With PET-OMAD-S (machine-learned potential), we obtain for Cl2Pd (Pa-3, no. 205) (remark: doubtful: the cell is unstable against strain in DFT) a GH of 19.77 GPa, a VRH-averaged elastic modulus E of 55.17 GPa, a C11 of 112.7 GPa, a C12 of 75.62 GPa, a C44 of 20.64 GPa and a Poisson's ratio (Voigt–Reuss–Hill average) of 0.396.
With PET-OMat-S+D3(BJ) (machine-learned potential), we obtain for Br3Si (R-3, no. 148) a GH of 4.20 GPa, a VRH-averaged elastic modulus E of 10.56 GPa, a C11 of 16.06 GPa, a C12 of 5.01 GPa, a C13 of 1.28 GPa and a C33 of 18.15 GPa.
Calculations on AgAu2Sb (P4/mmm, no. 123) with PET-MAD-S 1.6 (machine-learned potential) yield a GH of 6.58 GPa, a VRH-averaged elastic modulus E of 19.30 GPa, a C11 of 89.36 GPa, a C12 of 88.62 GPa, a C13 of 98.32 GPa and a C33 of 150.4 GPa.
With BEEF-vdW, we obtain for ordered Hf0.5Ti0.5O2 (Cmmm, no. 65) (fixed HfGeO4 cell) a GH of 104.2 GPa, a VRH-averaged elastic modulus E of 274.0 GPa, a Poisson's ratio (Voigt–Reuss–Hill average) of 0.315, a speed of sound (longitudinal, polycrystalline) of 7.370 km s⁻¹ and a polycrystalline transverse sound velocity of 3.830 km s⁻¹.
With SevenNet-0 (machine-learned potential), we obtain for Ba3In2O5Se (P4/mmm, no. 123) a GH of 24.38 GPa, a VRH-averaged elastic modulus E of 65.12 GPa, a C11 of 116.7 GPa, a C12 of 87.44 GPa, a C13 of 38.22 GPa and a C33 of 74.53 GPa.
With PET-MAD-S 1.6+D3(BJ) (machine-learned potential), we obtain for C7H3F2N (P2_1/m, no. 11) a GH of 4.77 GPa, a VRH-averaged elastic modulus E of 12.43 GPa and a Poisson's ratio (Voigt–Reuss–Hill average) of 0.302.
Calculations on HgSe (R3m, no. 160) with DFT-PBEsol yield a GH of 14.08 GPa, a VRH-averaged elastic modulus E of 38.68 GPa, a C11 of 71.91 GPa, a C12 of 44.82 GPa, a C13 of 36.34 GPa and a C33 of 81.53 GPa. In the lab, HgSe (F-43m) shows a shear modulus of 14.8 GPa (isotropic average of measured elastic constants).
Calculations on FeMn3Ni6Pt2 (Pmm2, no. 25) with MACE-MPA-0 (machine-learned potential) yield a GH of 87.99 GPa, a VRH-averaged elastic modulus E of 226.3 GPa, a Poisson's ratio (Voigt–Reuss–Hill average) of 0.286, a speed of sound (longitudinal, polycrystalline) of 5.258 km s⁻¹, a polycrystalline transverse sound velocity of 2.878 km s⁻¹ and a θD from the mean sound velocity of 411.2 K.
Calculations on As2CdPb (Ama2, no. 40) with MACE-MPA-0 (machine-learned potential) yield a GH of 12.11 GPa, a VRH-averaged elastic modulus E of 33.30 GPa, a Poisson's ratio (Voigt–Reuss–Hill average) of 0.376, a speed of sound (longitudinal, polycrystalline) of 3.105 km s⁻¹, a polycrystalline transverse sound velocity of 1.387 km s⁻¹ and a θD from the mean sound velocity of 148.3 K.
With PET-OMAD-S (machine-learned potential), we obtain for ordered ZnP0.5Sb1.5 (Cmc2_1, no. 36) a GH of 17.22 GPa, a VRH-averaged elastic modulus E of 46.56 GPa, a Poisson's ratio (Voigt–Reuss–Hill average) of 0.352, a speed of sound (longitudinal, polycrystalline) of 3.720 km s⁻¹, a polycrystalline transverse sound velocity of 1.778 km s⁻¹ and a θD from the mean sound velocity of 199.0 K.
With MACE-MPA-0 (machine-learned potential), we obtain for Ca2Lu3O8Sc (Cm, no. 8) a GH of 63.35 GPa, a VRH-averaged elastic modulus E of 164.2 GPa, a Poisson's ratio (Voigt–Reuss–Hill average) of 0.296, a speed of sound (longitudinal, polycrystalline) of 5.572 km s⁻¹, a polycrystalline transverse sound velocity of 2.998 km s⁻¹ and a θD from the mean sound velocity of 422.8 K.
With PET-OMat-S (machine-learned potential), we obtain for Ni8PSb2 (C2/m, no. 12) a GH of 47.89 GPa, a VRH-averaged elastic modulus E of 130.4 GPa, a Poisson's ratio (Voigt–Reuss–Hill average) of 0.361, a speed of sound (longitudinal, polycrystalline) of 5.008 km s⁻¹, a polycrystalline transverse sound velocity of 2.334 km s⁻¹ and a θD from the mean sound velocity of 334.7 K.
Calculations on Au2BaMgZn (C2, no. 5) with PET-OMat-S (machine-learned potential) yield a GH of 13.79 GPa, a VRH-averaged elastic modulus E of 37.69 GPa, a highest Gamma-point phonon wavenumber of the calculated cell of 255.3 1/cm, an energy relative to the I-4m2 ordering of 5.696 meV/atom, a Poisson's ratio (Voigt–Reuss–Hill average) of 0.367 and a speed of sound (longitudinal, polycrystalline) of 2.807 km s⁻¹.
With SevenNet-0 (machine-learned potential), we obtain for C4Hf2TiW (C2/m, no. 12) a GH of 114.0 GPa, a VRH-averaged elastic modulus E of 298.0 GPa, a Poisson's ratio (Voigt–Reuss–Hill average) of 0.306, a speed of sound (longitudinal, polycrystalline) of 5.934 km s⁻¹, a polycrystalline transverse sound velocity of 3.135 km s⁻¹ and a θD from the mean sound velocity of 463.7 K.
Calculations on Au2Pt3Ti (Cmmm, no. 65) with EAM (force field) yield a GH of 33.66 GPa, a VRH-averaged elastic modulus E of 95.42 GPa, a Poisson's ratio (Voigt–Reuss–Hill average) of 0.417, a speed of sound (longitudinal, polycrystalline) of 3.672 km s⁻¹, a polycrystalline transverse sound velocity of 1.382 km s⁻¹ and a θD from the mean sound velocity of 184.8 K.
With SevenNet-l3i5 (machine-learned potential), we obtain for F5OTi2 (Imm2, no. 44) a GH of 54.86 GPa, a VRH-averaged elastic modulus E of 141.9 GPa, a Poisson's ratio (Voigt–Reuss–Hill average) of 0.293, a speed of sound (longitudinal, polycrystalline) of 8.063 km s⁻¹, a polycrystalline transverse sound velocity of 4.363 km s⁻¹ and a θD from the mean sound velocity of 589.2 K.
Calculations on Zn6S3Se2Te (R3m) with Stillinger-Weber (force field) yield a GH of 34.67 GPa, a VRH-averaged elastic modulus E of 92.37 GPa, a C11 of 155.4 GPa, a C12 of 77.06 GPa, a C13 of 60.44 GPa and a C33 of 127.6 GPa.
Calculations on Br5ClCs2Hf (I4mm, no. 107) with PET-MAD-S 1.6 (machine-learned potential) yield a GH of 6.17 GPa, a VRH-averaged elastic modulus E of 15.71 GPa, a C11 of 21.50 GPa, a C12 of 4.90 GPa, a C13 of 8.22 GPa and a C33 of 18.32 GPa.
Calculations on CoCu3Ni (Cm, no. 8) with PET-OMat-S (machine-learned potential) yield a GH of 65.52 GPa, a VRH-averaged elastic modulus E of 173.0 GPa, a highest Gamma-point phonon wavenumber of the calculated cell of 282.2 1/cm, an energy relative to the I4mm ordering of -0.475 meV/atom, a Poisson's ratio (Voigt–Reuss–Hill average) of 0.320 and a speed of sound (longitudinal, polycrystalline) of 5.254 km s⁻¹.
Calculations on Li2Se3Sn2 (C2/m, no. 12) with DFT-PBEsol yield a GH of 16.86 GPa, a VRH-averaged elastic modulus E of 41.17 GPa, a Poisson's ratio (Voigt–Reuss–Hill average) of 0.221, a speed of sound (longitudinal, polycrystalline) of 3.084 km s⁻¹, a polycrystalline transverse sound velocity of 1.846 km s⁻¹ and a θD from the mean sound velocity of 212.6 K.
Calculations on N4SnY2Zn (I-42m, no. 121) with SevenNet-0 (machine-learned potential) yield a GH of 34.58 GPa, a VRH-averaged elastic modulus E of 93.89 GPa, a C11 of 151.0 GPa, a C12 of 97.36 GPa, a C13 of 95.51 GPa and a C33 of 120.8 GPa.
With PET-OMat-S (machine-learned potential), we obtain for SrPdNiGa5 (Imm2) a GH of 30.86 GPa, a VRH-averaged elastic modulus E of 80.63 GPa, a Poisson's ratio (Voigt–Reuss–Hill average) of 0.306, a speed of sound (longitudinal, polycrystalline) of 4.058 km s⁻¹, a polycrystalline transverse sound velocity of 2.144 km s⁻¹ and a θD from the mean sound velocity of 269.4 K.
With DFT-PBEsol, we obtain for BrCl3CuGa (P1, no. 1) a GH of 6.33 GPa, a VRH-averaged elastic modulus E of 14.99 GPa, a speed of sound (longitudinal, polycrystalline) of 2.197 km s⁻¹, a polycrystalline transverse sound velocity of 1.368 km s⁻¹ and a θD from the mean sound velocity of 151.2 K.
Calculations on CrMnW2 (Fm-3m, no. 225) with DFT-HSE06 (remark: doubtful) yield a GH of 159.9 GPa, a VRH-averaged elastic modulus E of 410.0 GPa, a C11 of 532.2 GPa, a Poisson's ratio (Voigt–Reuss–Hill average) of 0.282, a speed of sound (longitudinal, polycrystalline) of 5.970 km s⁻¹ and a polycrystalline transverse sound velocity of 3.291 km s⁻¹.
Calculations on Cd2MgTe7Zn4 (R3m, no. 160) with PET-OMat-S+D3(BJ) (machine-learned potential) yield a GH of 16.28 GPa, a VRH-averaged elastic modulus E of 43.32 GPa, a C11 of 67.31 GPa, a C12 of 31.27 GPa, a C13 of 27.09 GPa and a C33 of 79.41 GPa.
Calculations on Au5CdPd6 (P2/m, no. 10) with DFT-PBEsol yield a GH of 41.25 GPa, a VRH-averaged elastic modulus E of 115.0 GPa, a Poisson's ratio (Voigt–Reuss–Hill average) of 0.393, a speed of sound (longitudinal, polycrystalline) of 3.931 km s⁻¹, a polycrystalline transverse sound velocity of 1.649 km s⁻¹ and a θD from the mean sound velocity of 221.1 K.
With MEAM (force field), we obtain for MoPt3 (Pmmm) a GH of 68.33 GPa, a VRH-averaged elastic modulus E of 189.6 GPa, a relative energy vs. the Pmmn polymorph of 30.16 meV/atom, a Poisson's ratio (Voigt–Reuss–Hill average) of 0.388, a speed of sound (longitudinal, polycrystalline) of 4.430 km s⁻¹ and a polycrystalline transverse sound velocity of 1.897 km s⁻¹.
With PET-OMAD-S (machine-learned potential), we obtain for Ag3TlGa2Se6 (C2/m) a GH of 25.05 GPa, a VRH-averaged elastic modulus E of 66.88 GPa, a Poisson's ratio (Voigt–Reuss–Hill average) of 0.335, a speed of sound (longitudinal, polycrystalline) of 3.634 km s⁻¹, a polycrystalline transverse sound velocity of 1.810 km s⁻¹ and a θD from the mean sound velocity of 220.4 K.
With PET-OMat-S (machine-learned potential), we obtain for GaPd2Pt (P4/mmm, no. 123) a GH of 46.03 GPa, a VRH-averaged elastic modulus E of 126.9 GPa, a C11 of 204.2 GPa, a C12 of 159.8 GPa, a C13 of 156.6 GPa and a C33 of 217.1 GPa.
With rev-vdW-DF2, we obtain for ordered GeS1.5Se0.5 (Pm, no. 6) a GH of 22.95 GPa, a VRH-averaged elastic modulus E of 57.47 GPa and a Poisson's ratio (Voigt–Reuss–Hill average) of 0.252.
With SevenNet-0 (machine-learned potential), we obtain for V4Ru3Co (P4/mmm) a GH of 39.12 GPa, a VRH-averaged elastic modulus E of 110.5 GPa, a C11 of 309.2 GPa, a C12 of 205.1 GPa, a C13 of 201.1 GPa and a C33 of 198.2 GPa.
With PET-MAD-S 1.6 (machine-learned potential), we obtain for Au4Ti (Pnma, no. 62) a GH of 38.76 GPa, a VRH-averaged elastic modulus E of 105.8 GPa, a relative energy vs. the I4/m polymorph of 6.12 meV/atom, a Poisson's ratio (Voigt–Reuss–Hill average) of 0.365, a speed of sound (longitudinal, polycrystalline) of 3.355 km s⁻¹ and a polycrystalline transverse sound velocity of 1.546 km s⁻¹.